Benchmark for HfV6Sn6 (P6/mmm)

Lattice constant c
- measured: 9.168 Å (single crystal, 295 K, single-crystal X-ray diffraction)
- calculated, r²SCAN: 9.174 Å

Lattice constant a
- measured: 5.457 Å (single crystal, 295 K, single-crystal X-ray diffraction)
- calculated, r²SCAN: 5.415 Å